Simulation summary

According to PBEsol+DMFT, a (001) film of FeRh2Al8 (about 11 Å thick (on the ordered crystal's own axes)) (remark: not the ground state) has a largest lasting moment of a d shell in the paramagnet of 0.582 μB, a largest instantaneous moment of a d shell of 1.803 μB and a mass enhancement of the quasiparticles of 1.411.
According to r2SCAN meta-GGA, La6ZnBi2 [P-62m, #189] has a density of states within about 0.2 eV of the Fermi level of 1.383 states/eV per atom.
According to r2SCAN meta-GGA, the point defect F_Cl in Cu2Te2O5Cl2 [P-4, #81] (1 in 8) (remark: not the ground state) has a net spin moment of the cell of 8 μB and a largest spin moment on one atom of 0.706 μB.
At the WC level, a neutral Hf vacancy in Hf2Nb2VC5 [R-3m] (40-atom cell) shows a density of states within about 0.4 eV of the Fermi level of 0.338 states/eV per atom.
At the AM05 level, S substituting for Te (next to 3 Sb) in a sheet of ScSbSe2Te (1 in 6) (remark: doubtful: it includes the strain energy of another functional's geometry) shows a substitution energy of -0.28 eV.
At the r2SCAN meta-GGA level, the point defect I_S (site 1 of 2) in Cu2ZnGeS2Se2 [Pmn21, #31] (12.5% I) shows a theoretical widest gap near the Fermi level of 0.316 eV and a theoretical gap between filled and empty levels of 0.000 eV. Experimentally, Cu2ZnGeS2Se2 (alloy, I-4) has a band gap of 1.69 eV (film, external quantum efficiency edge).
At the AM05 level, the point defect Pt_V in tetragonal zircon bismuth orthovanadate (1 in 6) shows a net spin moment of the cell of 1 μB and a largest spin moment on one atom of 0.362 μB.
At the PBEsol+D3 level, the (010) surface of MgCu2SiSSe3 [Cm] (11.9 Å film) (remark: doubtful: it includes the strain energy of another functional's geometry) shows a surface energy of 0.89 J/m2.
According to PET-OMat-S (machine-learned potential), a MoGeSi(100) slab [P4/nmm, #129] (13.6 Å film) has a surface energy of 1.83 J/m2.
At the DFT (PBEsol) level, a Ta5Mo2(100) slab [I4/mmm, #139] (4.8 Å film) (remark: doubtful) shows a density of states within about 0.2 eV of the Fermi level of 1.009 states/eV per atom.
At the DFT (PBEsol) level, RbAgO2 [Cmcm, #63] shows a theoretical band gap of 1.17 eV.
At the r2SCAN+rVV10 level, the point defect V_Cd^0 (next to 4 Te) in Cd4Zn3Se2Te5 [R3m, #160] (42-atom cell, from the pure elements) (remark: doubtful: it includes the strain energy of another functional's geometry) shows a formation energy of 2.38 eV.